Formula; Space group; Case; Method; Result; measured
Zr5Se8Te2; P3m1; -3% biaxial strain in the (0001) plane; OFR2; calculated band gap 0.0 eV; -
Au2Al2SeS3; C2; -; DFT (PBEsol); ΔE_f -0.6 eV atom⁻¹; -
Hf2TaMn3; R-3m; -; DFT (PBEsol); average volume per atom 15 A^3/atom; -
BaSrGa6AlIn; Imm2; +2% biaxial strain in the (010) plane; r2SCAN meta-GGA; average volume per atom 23 A^3/atom; -
GeSiC2; R3m; -; r2SCAN+rVV10; "cell parameter a 2.909 Å; lattice parameter c 39.47 Å; volumetric mass density 4.296 g/cm^3; avg. NN distance r_NN 1.842 Å"; -
Cu2CaGeTe4; Ama2; -; HSE06 hybrid DFT; calculated band gap 0.0 eV; -
PS2; C2/m; -; HSE06+D3; calculated band gap 1.3 eV; -
Ca2OsBiO6; R-3; -; PBEsol+SOC; "maximum spin magnetic moment on a single atom 1.551 μB; largest magnitude of the atomic orbital moment μ_L 0.110 μB"; -
C10H8I2N2Pt; C2/c; 0.5 GPa; HSE06+D3; average volume per atom 13 A^3/atom; C10H8I2N2Pt (C2/c) at ambient pressure: volume = 13.24 Å³/atom (295 K, diffraction)
PdP2; Pa-3; -; r2SCAN meta-GGA; average volume per atom 16 A^3/atom; -
CsSnBr3; P4/mbm; -; r2SCAN meta-GGA; median energy of optical excitations 4.285 eV; -
C30H18; P21/c; 6 GPa; r2SCAN+rVV10; calculated E_g (direct) 2.313 eV; -